First-principles data

Q: What does r²SCAN give for Ag2ZnSnS4 (space group I-4)?
A: The volume is 23.0 Å³ per atom.

Task: estimate the r²SCAN result for Ti2Al4C5 (space group R-3m).
Answer: volume 10.9 Å³ per atom

Measurements on FeAl (Pm-3m) find a volume of 12.32 Å³/atom (diffraction).
Q: What does r²SCAN give for tetragonal FeAl (space group P4/mmm, no. 123)?
A: The volume is 12.6 Å³ per atom.

Task: estimate the r²SCAN result for monoclinic LaIn3N4 (space group Cm, no. 8).
Answer: volume 17.1 Å³ per atom

Task: estimate the r²SCAN result for hexagonal Li2BaPb3 (space group P6/mmm, no. 191).
Answer: volume 28.5 Å³ per atom

Q: What does r²SCAN+rVV10 give for monoclinic SrSn3Te4 (space group Pm, no. 6)?
A: The volume is 33.5 Å³ per atom.

Q: What does r²SCAN give for HfTi2C3 (space group P-3m1) (no spin)?
A: The volume is 10.9 Å³ per atom.

In the lab, La3S4 (I-43d) shows a volume of 23.76 Å³/atom (diffraction).
Q: What does r²SCAN give for cubic La3S4 (space group I-43d, no. 220)?
A: The volume is 24.0 Å³ per atom.